First-principles data

Formula  Symmetry  Case  Method  Result  experiment
Ag$_3$Cu$_2$Y  P6/mmm  -  r2SCAN  volume 18.1 Å3/atom  -
BaLaCd2Ge2  P-3m1  -  r2SCAN, from the Fermi surface  mean intraband plasma frequency 2.24 eV  -
aluminum thiophosphate (AlPS$_4$)  P222  -  r2SCAN+rVV10  magnetic moment per atom 0.00 μ_B/atom  -
NaCuCO3  Ibca  -  r2SCAN+rVV10  computed energy band gap 2.71 eV  -
bismuth selenochloride (BiSeCl)  Pnma  -  r2SCAN+D4  heat of formation -0.79 eV per atom  -
potassium lanthanum sulfide (KLaS$_2$)  R$\bar{3}$m  -  r2SCAN  magnetic moment per atom 0.00 μ_B/atom  -
Ar$_2$BiScF$_6$  Fm$\bar{3}$m  -  HSE06  computed minimum vertical gap between the valence and conduction bands 7.16 eV  -
Be$_2$MgN$_2$  P$\bar{3}$m1  temperature: 300, carriers: holes, doping: 19  AMSET in r2SCAN with spin-orbit coupling  S (AMSET, p = 10¹⁹ cm⁻³, T = 300 K) 375 uV/K  -
double perovskite MgPb$_2$TeO$_6$  R$\bar{3}$  -  a calculation of effective masses (r2SCAN on HSE06's structure, without spin-orbit coupling)  magnitude of the exchange splitting of the valence band edge 0.00 eV  -
BiSeI  C2/m  -  r2SCAN+rVV10  heat of formation -0.49 eV per atom  BiSeI (Pnma): formation enthalpy -103 kJ/mol (at 298 K, by electromotive force measurements)
ReCdCO$_6$  P$\bar{1}$  -  r2SCAN, of the electrons alone, at long wavelengths  refractive index 1.659; n$_{max}$ − n$_{min}$ 0.122  -
Rb2Pt3Te4  Fmmm  -  r2SCAN+rVV10  magnetic moment per atom 0.00 μ_B/atom  -
RbAsCl$_6$  R$\bar{3}$  -  r2SCAN+rVV10  volume 25.8 Å3/atom  -
VHgAsO$_6$  P3  -  HSE06  computed energy band gap 2.53 eV  -
Pd2AuIn  I4/mmm  -  phonons alone in PBEsol, at 300 K  electron mean free path λ (300 K) 30.0 nm  -
InCsBr$_3$  P2$_1$/c  -  r2SCAN+rVV10  heat of formation -1.41 eV per atom  -
bismuth sodium titanate (NaBiTi$_2$O$_6$)  Pc  -  r2SCAN, at 0 K, by one route  P$_s$ 80.7 μC/cm²  Bi0.5Na0.5TiO3 (alloy, rhombohedral perovskite, R3c): spontaneous polarisation 40 μC/cm² (298 K, approximate)
calcium magnesium tungstate (Ca$_2$MgWO$_6$)  P2$_1$/c  -  r2SCAN  static k value 19.2  static permittivity 18.37 (polycrystal, microwave dielectric measurement)
CdI2-type hafnium disulphide  -  -  r2SCAN  electronic contribution to the dielectric constant 7.49  electronic permittivity 6.2 (in the basal plane)
fergusonite LaNbO4  C2/c  -  r2SCAN, of the electrons alone, at long wavelengths  refractive index 2.100; n$_{max}$ − n$_{min}$ 0.092  refractive index 2.2 (at 589 nm, greatest principal value)
BeErSi  P6$_3$/mmc  -  PBEsol, at 300 K with vibrations  atomic volume at 300 K with phonon contributions (PBEsol) 16.68 Å3/atom  -
KInBr2  R-3m  -  r2SCAN+rVV10 with independent particles and HSE06's gap, where absorption reaches 1 per μm  absorption onset (α = 1 μm⁻¹) 3.54 eV  -
Hf$_2$GaGeTe$_2$  P$\bar{4}$m2  -  r2SCAN  electrical resistivity due to phonon scattering at 300 K in the direction of highest conductivity, calculated with r²SCAN 15.27 μΩ·cm; maximum-to-minimum directional resistivity ratio from the r²SCAN functional 5.65; Ziman resistivity ρ$_e$-ph at T = 77 K (r²SCAN) 3.39 μΩ·cm; r2SCAN phonon-limited TCR at 300 K 0.358 % per K; Drude relaxation time at 300 K (r2SCAN) 16.9 fs; Drude plasma frequency calculated with r2SCAN 3.71 eV  -
SnPdZr  F$\bar{4}$3m  -  r2SCAN  ρ$_{calc}$ 8.18 g cm⁻³; cohesive energy per atom 5.21 eV per atom  density 8.32 g/cm³ (AgAsMg type, powder, X-ray density)